DFT results

Calculations on Li3Ni3TeO8 [R-3m] (-0.8% biaxial strain in the (0001) plane) with DFT (PBEsol) yield a volume per atom of 9.7 A^3/atom. Calculations on TiTaC [P3m1, #156] with PET-OMat-S (machine-learned potential) yield a volume per atom of 13.5 A^3/atom. With DFT (PBE), we obtain for HfMo2N3 [P-6m2, #187] (+3% biaxial strain in the (10-10) plane) a volume per atom of 11.1 A^3/atom. Calculations on NbCrCSi [R3m, #160] (at 6 GPa) with PET-OMat-S (machine-learned potential) yield a volume per atom of 12.3 A^3/atom. Calculations on Fe4CoPt2Ni [Cm, #8] with DFT (PBEsol) yield a volume per atom of 12.2 A^3/atom. With PET-OMat-S (machine-learned potential), we obtain for Ba2SrTi3O9 [Cmm2] (-3.6% biaxial strain in the (010) plane) (remark: doubtful: the cell's symmetry or starting geometry may have kept it from a lower structure) a volume per atom of 12.4 A^3/atom. Calculations on Fe6Co [C2/m, #12] (+1.6% biaxial strain in the (001) plane) with PET-OMat-S (machine-learned potential) yield a volume per atom of 11.8 A^3/atom. Calculations on rock-salt TlBr [Fm-3m] with DFT (PBE) yield a volume per atom of 38.6 A^3/atom. In the lab, TlBr (Pm-3m) shows a volume of 31.52 Å³/atom (diffraction). With PBE+D3(BJ), we obtain for ordered WSe0.5Te1.5 [P3m1, #156] (at 4.5 GPa) a volume per atom of 21.5 A^3/atom. Calculations on ordered TlSe0.125S0.5Te0.375 [Cmm2, #35] with PET-OMat-S (machine-learned potential) yield a volume per atom of 31.0 A^3/atom. With GFN1-xTB (tight binding), we obtain for ordered Hf0.25Ti0.75O2 [P2, #3] (-2% uniaxial strain along [001]) a volume per atom of 9.6 A^3/atom. With DFT (PBEsol), we obtain for TaCr3Si4 [R3, #146] (+3% uniaxial strain along [0001]) a volume per atom of 13.0 A^3/atom.